compound, symmetry, observed, theory, result
MgTiAu₂Si₂, #187, -, r2SCAN+D3(BJ)-ATM, ΔE_f -0.5 eV per atom
BaMg₂Ge₂, #69, BaMg2Ge2 (I4/mmm): volume = 24.71 Å³/atom (diffraction), BEEF-vdW, volume 25 Å³/atom